Computed values

According to DFT (PBEsol), rocksalt sodium bromide in Fm-3m has a calculated band gap Eg of 4.08 eV. Measurements on it find a band gap of 7.5 eV (NaCl structure). At the GW (G₀W₀@PBE) level, tetragonal GaAl3P2As2 in P-4m2 shows a calculated band gap Eg of 2.07 eV. At the GW (G₀W₀@PBE) level, zinc selenide (under 1 GPa) shows a calculated band gap Eg of 2.46 eV. Experimentally, ZnSe (zincblende, F-43m) at ambient pressure has a band gap of 2.7 eV (298 K). At the DFT (PBE) level, TaVMoP3 in P3m1 (on the lattice of TaNbMoP3) shows a calculated band gap Eg of 0.00 eV. According to B3LYP, antifluorite Na2S in Fm-3m (at 4 GPa) has a calculated band gap Eg of 4.41 eV. According to HSE06@PBE, cubic boron arsenide (under 6 GPa) has a calculated band gap Eg of 1.80 eV. In the lab, BAs (cubic (zinc blende), F-43m) at ambient pressure shows a band gap of 1.82 eV (single crystal, 300 K, UV-visible absorption). At the HSE06@PBE level, antifluorite Na2Se in Fm-3m (at 2 GPa) shows a calculated band gap Eg of 3.18 eV. According to mBJ, tetragonal LiBSiO4 in I-4 (under 10 GPa) has a calculated band gap Eg of 9.50 eV. At the DFT (PBE) level, Mo2SbP in P-6m2 shows a calculated band gap Eg of 0.00 eV. According to GW (G₀W₀@PBE), cubic boron nitride in F-43m ((001) in-plane biaxial strain of -1.5%) has a calculated band gap Eg of 5.88 eV. Measurements on unstrained BN (cubic, F-43m) find a band gap of 6.4 eV. According to r2SCAN meta-GGA, cubic cesium hexafluorogermanate in Fm-3m (using the Cs2SiF6 cell parameters) has a calculated band gap Eg of 7.34 eV. According to vdW-DF-cx, Pd2AgSn in P-6m2 (on the lattice of Au2AgSn) has a calculated band gap Eg of 0.00 eV. At the HSE06 hybrid DFT level, pyrite iron(II) disulfide (under 20 GPa) shows a calculated band gap Eg of 1.70 eV. According to HSE06@PBE, trigonal ordered ZnS0.5Se0.5 in P3m1 ((0001) in-plane biaxial strain of +0.8%) has a calculated band gap Eg of 2.63 eV. At the DFT (PBEsol) level, rhombohedral Zn-Cu compound ZnCu in R-3m shows a calculated band gap Eg of 0.00 eV. As measured, ZnCu (Pm-3m) has a band gap of 0 eV (metallic, no gap). At the HSE06@PBE level, InAl2As3 in Imm2 shows a calculated band gap Eg of 1.81 eV. At the DFT (PBEsol) level, trigonal CaSi2Ge2 in P-3m1 shows a calculated band gap Eg of 0.00 eV. According to GW (G₀W₀@PBE), cubic zinc sulphide has a calculated band gap Eg of 3.36 eV. Experimentally, it has a band gap of 3.6 eV (sphalerite). According to B3LYP, marshite (copper iodide) has a calculated band gap Eg of 3.07 eV. Experiment gives it a band gap of 3.0 eV (approximate). At the r2SCAN meta-GGA level, rhombohedral silver indium sulfide in R-3m shows a calculated band gap Eg of 0.19 eV. When AgInS2 (chalcopyrite, I-42d) is measured, the band gap is 1.9 eV. At the HSEsol level, rock-salt BaTe in Fm-3m shows a calculated band gap Eg of 2.19 eV. At the HSE06@PBE level, niningerite (magnesium sulfide) (under 10 GPa) shows a calculated band gap Eg of 4.13 eV. According to GW (G₀W₀@PBE), CuAu-ordered In0.5Ga0.5P ((001) in-plane biaxial strain of +2%) has a calculated band gap Eg of 1.48 eV. Experiment gives unstrained In0.5Ga0.5P (alloy, F-43m) a band gap of 1.85 eV (direct). At the GW (G₀W₀@PBE) level, cubic ZrPtGe (zirconium platinum germanide) in F-43m ((111) in-plane biaxial strain of -2%) shows a calculated band gap Eg of 1.43 eV. According to HSE06@PBE, AlSb in F-43m has a calculated band gap Eg of 1.75 eV. Experimentally, it has a band gap of 1.6 eV. At the HSE06@PBE level, cubic carbon in Fd-3m (under 4 GPa) shows a calculated band gap Eg of 5.31 eV. Measurements on C (diamond, Fd-3m) at ambient pressure find a band gap of 5.4 eV (300 K). According to HSE06@PBE, trigonal Ga2AlP3 (gallium aluminum phosphide) in P3m1 (using the Ga2AlAs3 cell parameters) has a calculated band gap Eg of 1.93 eV. At the DFT (PBEsol) level, cubic ordered K2Se0.25S0.75 in Pm-3m shows a calculated band gap Eg of 2.30 eV. According to HSE06@PBE, cadmium telluride ((001) in-plane biaxial strain of +0.5%) has a calculated band gap Eg of 1.39 eV. Measurements on unstrained CdTe (F-43m) find a band gap of 1.56 eV (0 K). According to DFT (PBEsol), hexagonal W2VN3 (tungsten vanadium nitride) in P-6m2 (using the Nb2VN3 cell parameters) has a calculated band gap Eg of 0.00 eV. According to PBE+SOC, antifluorite lithium selenide ((001) in-plane biaxial strain of +1%) has a calculated band gap Eg of 3.11 eV. At the PBE0@PBE level, zinc telluride (under 2 GPa) shows a calculated band gap Eg of 3.12 eV. In experiments on ZnTe (F-43m) at ambient pressure, the band gap is 2.26 eV (bulk).